Calculations on ordered Mo0.5W0.5S3 (C2/m) with SCAN+rVV10 yield a formation energy of -0.35 eV per atom.
When Sr2SnO4 (Cmce) at ambient pressure is measured, the optical gap is 4.6 eV (roughly, at an unstated temperature, by optical absorption). Calculations on strontium orthostannate (Sr2SnO4) (Cmce) (at 5 GPa) with AM05 yield a calculated band gap of 3.28 eV.
With HSEsol, we obtain for Ge3Sn6C (R3m) a volume of 26.6 Å³ per atom.
Calculations on Hf2Pt2S2Te5Se (Cm) with PBEsol yield a lowest optical phonon at the zone centre (negative if imaginary) of 50.72 cm⁻¹.
With MACE-MPA-0 (machine-learned potential), we obtain for YNiLiSi2 (I-4m2) a bulk modulus of 99 GPa.
Calculations on Pd2Cd5Au (Cmmm) with HSE06 yield a density of states within about 0.2 eV of the Fermi level of 0.280 states/eV per atom.
With r2SCAN, we obtain for Li4Mg2Cd2BiSb3 (Fmm2) a mean electron effective mass of 0.11 electron masses.
With HSE06, we obtain for InGa5As3Sb3 (P3m1) (+1.6% biaxial strain in the (0001) plane) a volume of 27.4 Å³ per atom.
Calculations on ScBSe3 (R-3c) with LDA yield a mean electron effective mass of 0.69 electron masses.
Calculations on ordered Si1.5Ge0.5C3 (Cm) with MACE-MPA-0 (machine-learned potential) (remark: doubtful: it relaxed to a cell whose proportions differ from the given one's by over 8%) yield a bulk modulus of 173 GPa.
In the lab, FePt (CuAuI type, P4/mmm) shows an ordered moment of 2.8 μB (for Fe, 300 K, atomically ordered). Calculations on iron platinum (FePt) (P4/nmm) with LDA+SOC yield a density of states within about 0.2 eV of the Fermi level of 0.999 states/eV per atom, a largest spin moment on one atom of 2.617 μB and a largest orbital moment on one atom, in size of 0.069 μB.
Calculations on BaAuP (I41md) with r2SCAN yield a calculated band gap of 0.00 eV.
Calculations on Sn7Se2Te5 (C2/m) with r2SCAN (remark: doubtful: it includes the strain energy of another functional's geometry) yield a formation energy of -0.28 eV per atom.
With PET-MAD-S 1.6 (machine-learned potential), we obtain for LiCa2AgF6 (R3) an elastic constant C44 of 21.85 GPa, a Poisson's ratio (Hill average) of 0.358, a longitudinal speed of sound in a polycrystal of 4.746 km/s, a transverse speed of sound in a polycrystal of 2.229 km/s and an elastic Debye temperature of 309.1 K.
With optB88-vdW, we obtain for HfScTa2Ga2 (Imma) (remark: doubtful: it includes the strain energy of another functional's geometry) a formation energy of -0.34 eV per atom.
Calculations on LaHgHfAs3 (P2_1/m) with r2SCAN yield a formation energy of -0.94 eV per atom.
Calculations on SnZr3 (I4/mmm) with r2SCAN yield a density of states within about 0.2 eV of the Fermi level of 0.887 states/eV per atom, a mean Fermi velocity of 3.519 10⁵ m/s, a Drude plasma energy (mean over directions) of 3.849 eV, a Drude plasma energy (in the basal plane) of 4.136 eV, a Drude plasma energy (along c) of 3.197 eV and a resistivity times mean free path, ρλ (mean over directions) of 14.19 10⁻¹⁶ Ω m².
With r2SCAN, we obtain for AgMg2GaSe4 (I-42m) a formation energy of -1.00 eV per atom.
With PET-OMAD-S (machine-learned potential), we obtain for YIn3GaN5 (R3m) a formation energy of -0.38 eV per atom.
Calculations on TaNiSi (F-43m) with r2SCAN yield a lowest optical phonon at the zone centre (negative if imaginary) of 237.6 cm⁻¹.
With PBEsol, we obtain for ordered WGe0.5Si1.5 (Cm) a resistivity at 300 K of 13.8 μΩ cm.
With MS-PBEl, we obtain for BeCdZn2Se4 (R3m) (on the lattice of BeCdZn2S4) a calculated smallest direct gap of 1.737 eV.
Calculations on Ti4SbN2S (P-6m2) with HSE06 yield a volume of 13.1 Å³ per atom.
Calculations on VS (Pnma) with LDA yield a density of states within about 0.2 eV of the Fermi level of 0.898 states/eV per atom.
Calculations on PdCu2Sn4 (R-3m) with SevenNet-0 (machine-learned potential) (remark: without LO-TO splitting) yield a highest zone-center phonon frequency of 181 cm⁻¹.
Calculations on Mg6Pd2Al (P-3m1) with r2SCAN+SOC yield a density of states within about 0.2 eV of the Fermi level of 0.257 states/eV per atom.
With PBEsol, we obtain for MnCoPtNi (Pmmm) (+1.5% biaxial strain in the (001) plane, other dimensions held) a density of states within about 0.2 eV of the Fermi level of 1.240 states/eV per atom, a mean Fermi velocity of 2.516 10⁵ m/s, a spin polarisation near the Fermi level of 23.50 %, a largest spin moment on one atom of 2.968 μB, an energy relative to the unstrained cell of 8.454 meV/atom and a mean in-plane stress, positive in tension of 6.882 GPa.
Calculations on ordered GaP0.8Sb0.2 (R3m) with HSE06 yield a calculated smallest direct gap of 0.590 eV.
With r2SCANh, we obtain for ordered In0.2Al0.8P (Imm2) a calculated smallest direct gap of 2.220 eV.
Calculations on Mg2Hg2SSe3 (P3m1) with HSE06 yield a calculated band gap of 0.96 eV.
With TM, we obtain for ordered W2Si0.25Ge0.75 (P422) a volume of 15.0 Å³ per atom.
Calculations on AgInGeSe4 (I-4) with HSE06 (remark: without LO-TO splitting) yield a highest zone-center phonon frequency of 281 cm⁻¹.